RPBE predicts that AgLiTa2O6 [Cmmm] (at 12 GPa) has a harmonic mean of the directional hole effective masses of 0.790 mₑ.
PBEsol gives lithium strontium iridium oxide (LiSr3IrO6) [R-3c] (biaxial ε_∥ = +0.5%, (0001) plane) an atomic volume of 13.5 Å3/atom.
PBE gives NiPt3Ge2Si2 [Pm] (biaxial ε_∥ = +1.2%, (001) plane) an atomic volume of 15.5 Å3/atom.
PBEsol predicts that TaNbP2 [Pmm2] (-0.5% biaxial strain in the (010) plane) has a calculated energy band gap of 0.00 eV.
PBEsol predicts that MnFePtCo [P4mm] (+2.4% biaxial strain in the (100) plane) (remark: doubtful) has an atomic volume of 12.8 Å3/atom.
SevenNet-l3i5 (machine-learned potential) predicts that CO2 [Fm-3m] has a ΔE relative to P41212 of 2866 meV/atom.
revPBE predicts that scandium gallium nitride (ScGaN2) [Imma] (remark: doubtful: it includes the strain energy of another functional's geometry) has an energy relative to the ordered R-3m structure of 19.17 meV/atom.
PBEsol gives wurtzite LiBr (remark: without LO-TO splitting) a highest Γ-point phonon frequency of 335 1/cm. Experiment gives LiBr (Fm-3m) a highest zone-centre phonon of 170 cm⁻¹ (film, far-infrared transmission).
PBE gives tantalum vanadium nitride (Ta4VN5) [P-6m2] (+1.6% (0001) biaxial strain, out-of-plane dimension fixed) a near-Fermi-level density of states (DOS, window half-width ≈ 0.2 eV) of 0.075 states/eV per atom.
rVV10 gives Pb2BiNbO6 [Pmm2] an electron effective mass m* of 0.52 mₑ.
PBE predicts that lanthanum yttrium chromium oxide (LaYCr2O6) [R3] has a ΔH_f of -2.78 eV per atom.
PBE gives BaMg2 [P63/mmc] a ΔH_f of -0.09 eV per atom. Experimentally, BaMg2 (P63/mmc) has a formation enthalpy of -6.4 kJ/mol (Laves phase).
PET-OMat-S (machine-learned potential) predicts that the Nb-Pt-Pd compound Nb6PtPd [P4/mmm] (remark: without LO-TO splitting) has a highest Γ-point phonon frequency of 222 1/cm.
PBE predicts that Nb2AlC MAX phase [P63/mmc] has an atomic volume of 14.6 Å3/atom.
PBE gives magnesium zinc oxide (MgZnO2) [Cm] (uniaxially strained by +2.4% along [010], zero transverse strain) an electron effective mass m* of 0.25 mₑ.
PBEsol predicts that SnSiO4 [F-43m] (on the lattice of GeSiO4) has a mean nearest-neighbour distance of 1.576 Å and an avg. NN distance at the Sn site (4 neighbors) of 1.798 Å.